With r²SCAN+D3(BJ)-ATM, we obtain for trigonal GaAl₂P₃ [P31m] a theoretical electronic band gap of 1.96 eV.
Calculations on monoclinic CaNb₃O₈ [Cm] with r2SCAN meta-GGA yield a D(E) averaged from about 0.4 eV below to about 0.4 eV above E_F of 0.247 states/eV per atom.
With WC, we obtain for Heusler TmPd₂Sn a D(E) averaged from about 0.2 eV below to about 0.2 eV above E_F of 4.416 states/eV per atom, a ⟨v_F⟩ of 0.822 10⁵ m/s, a spin polarization near the Fermi level of -89.73 % and a largest on-site spin moment of 1.415 μ_B.
Calculations on a Ti substitutional on Zr (next to 5 Rh and 3 Ru) in trigonal Zr₃RuRh₂ [P3̄m1] (1-in-18 replacement) with r²SCAN+D3(BJ)+SOC yield a D(E) averaged from about 0.4 eV below to about 0.4 eV above E_F of 0.856 states/eV per atom.
Calculations on monoclinic ordered Sn₁.₅GeSi₀.₅N₄ [Cm] with HSE12 yield a theoretical largest E_g near the Fermi energy of 2.373 eV and a theoretical E_gap (HOMO-LUMO) of 2.373 eV.
With HSE06 hybrid DFT, we obtain for a (112̄0)-oriented surface of rhombohedral ordered MgS₀.₅Te₀.₅ [R3m] (6.4 Å thick layer) a surface energy of 0.39 J m-2.
With DFT (PBEsol), we obtain for a (100)-oriented surface of orthorhombic LaNi₂GeN [Cmcm] (7.3 Å thick layer) a D(E) averaged from about 0.2 eV below to about 0.2 eV above E_F of 0.657 states/eV per atom.
With PET-MAD-S 1.6 (machine-learned potential), we obtain for a neutral Au vacancy (5-fold site) in Sr2MgAu3Ga4 [P-4m2] (30-atom cell, from the pure elements) a formation energy E_f of 1.56 eV.
With r2SCAN meta-GGA, we obtain for orthorhombic U₂PdS₄ [Fdd2] a largest on-site spin moment of 2.059 μ_B.
With SOGGA, we obtain for tetragonal ordered ZrSe₀.₇₅S₀.₂₅ [I4mm] a cell volume per atom of 18.9 Å^3/atom.
Calculations on a (110)-oriented surface of orthorhombic Cu₂HgGeSe₂Te₂ [Fmm2] (6.0 Å thick layer) with r2SCAN meta-GGA yield a surface energy of 0.46 J m-2.
Calculations on Au8CuIn2 [Immm] with r2SCAN meta-GGA yield a D(E) averaged from about 0.4 eV below to about 0.4 eV above E_F of 0.309 states/eV per atom.
Calculations on monoclinic B₃AlNAsP₂ [Pm] with r2SCAN meta-GGA yield a m_e* of 0.39 m_e.
Calculations on a Ba substitutional on Mg in cubic MgRh₂ [Fd3̄m] (1-in-8 replacement) with optB88-vdW yield a D(E) averaged from about 0.4 eV below to about 0.4 eV above E_F of 0.982 states/eV per atom.
Calculations on a Nb substitutional on Ta (next to 12 Co, 1 Ta and 3 W) in trigonal Ta₃WCo₈ [P3m1] (1-in-9 replacement) with r²SCAN+SOC yield a D(E) averaged from about 0.4 eV below to about 0.4 eV above E_F of 1.370 states/eV per atom.
With r2SCAN meta-GGA, we obtain for a neutral vacancy on the Hg sublattice in triclinic ordered Cd₀.₅Hg₀.₂₅Zn₀.₂₅S [P1] (32-atom supercell, elemental reference states) a formation energy E_f of 3.15 eV.
Calculations on Hf substituting for Sc (11-fold site) in Sc6RuTe2 [P31m] (1 in 18) with PET-OMAD-S (machine-learned potential) yield a substitutional energy of 0.72 eV.
With HSEsol, we obtain for a (101̄0)-oriented surface of rhombohedral LiInSe₂ (LISe) [R3̄m] (6.7 Å thick layer) a theoretical electronic band gap of 2.07 eV. Measurements on bulk LiInSe2 (Pna21) find a band gap of 2.83 eV (300 K, UV-vis-NIR transmission).
Calculations on an In substitutional on Y in trigonal Y₂ScN₃ [P3̄m1] (1-in-18 replacement) with HSE06 hybrid DFT yield a theoretical largest E_g near the Fermi energy of 1.138 eV and a theoretical E_gap (HOMO-LUMO) of 1.138 eV.
With r2SCAN meta-GGA, we obtain for tetragonal LaSc₂Ga₂ [I4/mmm] an a of 4.439 Å, a lattice parameter c of 12.29 Å, a crystal density of 5.052 g/cc, a nearest-neighbor distance averaged over all atoms of 2.830 Å and a minimum nearest-neighbour distance of 2.520 Å.
With DFT (PBEsol), we obtain for a neutral Co vacancy in TaMoRh3Co3 [P-6m2] (24-atom cell, from the pure elements) a formation energy E_f of 2.15 eV.
Calculations on triclinic In₂Ta₂CO₇ [P1̄] (dopants close together) with DFT (PBEsol) yield a defect pairing energy (negative when pairing is favourable) of -5.588 eV.
Calculations on tetragonal YAgCu [I4mm] with PET-OMAD-S (machine-learned potential) yield a lowest zone-center optical phonon frequency (negative if imaginary) of 120.7 cm^-1.
With DFT (PBEsol), we obtain for a (010)-oriented surface of monoclinic ordered In₀.₆Al₀.₄P₀.₂Sb₀.₈ [Cm] (4.4 Å thick layer) an E_vac − E_VBM of 5.04 eV.